First-principles data

trigonal AlGeO3 in P-31m / rev-vdW-DF2 (remark: doubtful: it includes the strain energy of another functional's geometry) / formation energy: -2.4 eV/atom
monoclinic Zn5S3Te2 in C2, +3% uniaxial deformation along [010] / LDA / theoretical band gap: 1.1 eV
Cu3Au-type MnPt3, under biaxial strain of -0.8% in the (110) plane / WC / net magnetic moment: 1.1 μB/atom; vs measured: unstrained MnPt3 (Cu3Au type, Pm-3m): saturation moment per atom = 1.03 μB (77 K)
monoclinic SrPb2SiCl2 in C2/m / PET-MAD-S 1.6 (machine-learned potential) (remark: doubtful: the cell and its end members may not have kept one structure) / energy of mixing from Sr3SiCl2 and Pb3SiCl2 in the Immm structure: -180.4 meV/atom
tetragonal Ca2ZnY in P4mm / PET-OMAD-S (machine-learned potential) / volume: 30 Å³/atom
cubic BaAu4Sb in F-43m / PET-OMat-S (machine-learned potential) / volume: 23 Å³/atom
Na2BaO2 in P-3m1 / MACE-MPA-0 (machine-learned potential) / formation energy: -1.8 eV/atom
trigonal LuGa3Al2P6 in P3m1 / r²SCAN / formation energy: -0.7 eV/atom
wolframite-type ScTaO4 in P2/c, -3% uniaxial strain along [010], other dimensions held / G0W0+BSE / binding energy of the lowest direct exciton: 0.683 eV / refractive index at 589 nm with excitons: 2.209
rhombohedral Ti3C in R-3c, in the unit cell of Ti3O / r²SCAN / mean distance to the nearest neighbour: 2.079 Å / mean distance from the C site to its 6 nearest neighbours: 2.079 Å
InSi2 in R-3m / OFR2 / formation energy: 0.2 eV/atom
SrNb2O6 in P-31m / r²SCAN / density: 4.727 g/cm³ / mean distance to the nearest neighbour: 2.051 Å / lattice constant a: 5.317 Å / lattice constant c: 5.301 Å / mean distance from Nb to its 6 nearest neighbours: 1.988 Å; vs measured: SrNb2O6 (monoclinic, P21/c): density = 5.11 g/cm³ (298 K)
TeO3 in R-3c, -4.5% biaxial strain in the (11-20) plane / PBEsol+D3(BJ) / volume: 11 Å³/atom; vs measured: unstrained TeO3 (R-3c): volume = 11.35 Å³/atom (diffraction)
GdMoN3 in Cmcm / r²SCAN / net magnetic moment: 1.4 μB/atom
Nb4CN in Cmmm / HSE06 / lowest optical phonon at the zone centre (negative if imaginary): -85.81 cm⁻¹
hexagonal NbRuZn in P63/mmc / HSE06 (remark: without LO-TO splitting) / highest zone-center phonon frequency: 277 cm-1